C12H16N2O12 (P-1): calculated and measured properties

Volume. Calculations give 8.57 Å³/atom with r2SCAN+rVV10. Experiment gives 9.24 Å³/atom (293 K, diffraction) and 9.24 Å³/atom (293 K, diffraction).